Simulation summary

| Compound | Space group | expt. | Theory | Volume [Å³/atom] |
|---|---|---|---|---|
| CaB2O4 | Pbcn | volume = 10.98 Å³/atom (diffraction) | DFT (PBEsol) | 11 |